First-principles data

Sr2MgS3 in P-3m1, (10-10) surface, 7.0 Å film
functional: DFT-r2SCAN
computed minimum direct band gap: 2.740 eV

In2AsSb in I-42d, No. 122, (110)-oriented surface, film 8.9 angstroms in thickness
functional: DFT-HSE06
computed minimum direct band gap: 1.362 eV
expt.: InAs0.50Sb0.50 (alloy, zinc blende, F-43m): band gap 0.11 eV (film, 5 K, magneto-infrared transmission)

LuLaO3 in R-3, No. 148
functional: DFT-HSE06
computed minimum direct band gap: 5.920 eV
expt.: LuLaO3 (Pnma): optical gap 5.6 eV (at an unstated temperature, on a single crystal)

GaHg2CsSe4, (001) thin film, ≈9-Å-thick layer with the outermost Hg substituted by Cd, indices in the ordered crystal's lattice basis
functional: DFT-HSE06
computed minimum direct band gap: 2.643 eV